Simulation summary

Formula  Space group  System  experiment  Theory  Remark  Volume per atom [Å^3/atom]
RhCuTe₄  P2/m  +1.6% uniaxial strain along [100]  -  HSEsol  -  24.6
KYSSe  R3m  -  -  WC  -  26.4
Ga₂TeS  R3m  at 2 GPa  -  HSE06+D3(BJ)  -  23.5
CaMnF₆  R3̄  +1% biaxial strain in the (0001) plane  -  HISS  -  16.0
CrVO4-type InVO₄  -  -  volume 13.53 Å³/atom (diffraction)  HSE06 hybrid DFT  -  13.6
HfVW2  Cmmm  -  -  HSEsol  -  15.9
AgGaSe₂  Amm2  -  AgGaSe2 (I-42d): volume 24.42 Å³/atom (diffraction)  DFT (PBEsol)  -  21.6
YInH₆  R3̄m  -  -  DFT (PBEsol)  -  9.1
InGa3As4  Pmm2  -0.5% biaxial strain in the (010) plane  -  GFN1-xTB (tight binding)  -  24.2
AcLuSe₃  Cmcm  -  -  MACE-MPA-0 (machine-learned potential)  -  28.2
Na2HgBr4  Cmmm  -  -  r2SCAN meta-GGA  -  29.6
SiF₄  I4̄3m  -  volume 15.83 Å³/atom (diffraction)  r²SCAN+D3(BJ)  doubtful: two programs disagree under rev-vdW-DF2  14.2
PbSnSe2  P4/mmm  +1.6% biaxial strain in the (001) plane  -  r²SCAN+SOC  -  29.0
VNO₂F₆  Cmmm  at 3 GPa  -  r²SCAN+D3(BJ)-ATM  -  11.1
NbPt₃  Fmmm  -  NbPt3 (P21/m): volume 15.35 Å³/atom (diffraction)  DFT (PBEsol)  -  15.4
WMoRuPt  Ama2  -  -  r2SCAN meta-GGA  -  15.1
ScGaF₆  Fm3̄m  -  -  PET-MAD-S 1.6 (machine-learned potential)  -  14.8
RbNa₂TaSe₄  I4̄2m  at 8 GPa  -  PET-OMat-S (machine-learned potential)  -  25.3
ScZnAlO₄  R3m  +2.4% uniaxial strain along [0001]  -  rigid-ion Morse (force field)  -  10.7
InAlS₂  I4/mcm  -  -  AM05  -  22.7
LaNaOTe  P4/nmm  -  -  r²SCAN+D3(BJ)-ATM  -  23.7
CsRb3S2  P-4m2  -  -  HSEsol  -  39.0
AlBN2  P-4m2  at 7.5 GPa  -  LAK  -  7.9
Tl2HSeBr  P21/m  -  -  r2SCAN meta-GGA  -  28.4
Ti₂NbAu  P4/mmm  -  -  r²SCAN+SOC  -  16.9
SiP  P3̄m1  -0.5% biaxial strain in the (0001) plane  unstrained SiP (Cmc21): volume 20.64 Å³/atom (293 K, diffraction)  DFT-LDA  -  19.6
wolframite-type ScTaO4  P2/c  -  -  r2SCAN meta-GGA  -  11.6
SrAuSb  P6̄m2  -1.6% uniaxial strain along [11-20]  unstrained SrAuSb (P63/mmc): volume 27.40 Å³/atom (diffraction)  HSE06 hybrid DFT  -  28.2
LiTl₂AlF₆  Fm3̄m  -  -  WC  -  13.4
ZrTiTa₂Nb₄Ge₄  I4mm  -  -  r²SCAN-L  -  17.5
Ti₃S₂Se₄  P3̄m1  -  -  rev-vdW-DF2  -  20.4
PdPtH6  R-3  -  -  SevenNet-l3i5 (machine-learned potential)  -  8.7